Crystal & Symmetry & Case & Functional & Remark & Result & observed \\
\hline
YScInN3 & - & (010) film, about 7 Å thick (on the ordered crystal's own axes) & GGA-PBEsol & - & conduction band minimum below the vacuum level 2.83 eV & - \\
M'-YTaO4 & P2/c & Hf-for-Y substitution, dopant: Hf, 25% & r²SCAN & - & net spin magnetisation per cell 1 Bohr magnetons; highest spin magnetic moment among all atomic sites 0.611 Bohr magnetons & - \\
Heusler LuAu2In & - & Al-for-In substitution, dopant: Al, 12.5% & r²SCAN & - & DOS within ~0.4 eV of EF 0.340 states/eV per atom & - \\
HfTaNbN3 & P21/m & neutral Nb vacancy, 24-atom cell & GGA-PBEsol & - & DOS within ~0.4 eV of EF 0.280 states/eV per atom & - \\
PtPd2Ni3Si3 & Amm2 & neutral Ni vacancy (site 1 of 2), vs. pure elements, 36 atoms/cell & GGA-PBEsol & - & defect formation energy 1.37 eV & - \\
portlandite CaH2O2 & - & - & r²SCAN+D3(BJ) & - & mean atomic volume 10.5 Å³ per atom & volume 10.96 Å³/atom (diffraction) \\
K4HfCS6 & Imm2 & - & DFT-LDA & - & theoretical Eg^dir 2.082 eV & - \\
ordered Bi2Se1.5Te1.5 & P2/m & - & PBE+D4 & doubtful: it includes the strain energy of another functional's geometry & enthalpy of formation -0.31 eV per atom & - \\